Task: estimate the HSE06 result for Ba$_2$Cd$_2$(PO$_4$)$_2$(SeO$_3$) [P2$_1$/c, No. 14].
Answer: calculated band gap 5.65 eV

Q: What does GW (G0W0 from r2SCAN) give for CaAl2Si2-type BaMg$_2$As$_2$ (start: r²SCAN)?
A: The calculated band gap is 2.07 eV.

Q: What does HSE06 give for yttrium cyanamide [C2/m, No. 12]?
A: The calculated band gap is 3.57 eV.

Task: estimate the r2SCAN+D4 result for SbS$_2$ [C2/m, No. 12].
Answer: calculated band gap 1.36 eV

Q: What does HSE06 give for NiGeTeO6 [P312]?
A: The calculated band gap is 4.21 eV.

Task: estimate the HSE06 result for YMoN2 [P2/c].
Answer: calculated band gap 1.17 eV

Q: What does HSE06 give for KCuThS$_3$ [Cmcm, No. 63]?
A: The calculated band gap is 3.07 eV.
In experiments on KCuThS3 (Cmcm), the optical gap is 2.95 eV (at an unstated temperature, by optical spectroscopy).

Task: estimate the r²SCAN result for PbGa2O4 [Ama2].
Answer: calculated band gap 4.00 eV

Task: estimate the GW (G0W0 from r2SCAN) result for CaFe2O4-type strontium yttrate (start: r²SCAN).
Answer: calculated band gap 6.10 eV
In the lab, it shows a band gap of 6.1 eV (vacuum-ultraviolet reflectance).

Task: estimate the DD-RSH-CAM with spin-orbit coupling result for AgGaTeSe [I212121].
Answer: calculated band gap 1.47 eV

Task: estimate the DD-r2SCANH with spin-orbit coupling result for Ca$_3$Ta$_2$O$_8$ [I4$_1$/a, No. 88].
Answer: calculated band gap 6.98 eV

Q: What does r2SCAN+rVV10 give for BeGeN$_2$ [Pna2$_1$, No. 33]?
A: The calculated band gap is 4.13 eV.
As measured, BeGeN2 (Pmc21) has a band gap of 4.9 eV (powder, diffuse reflectance).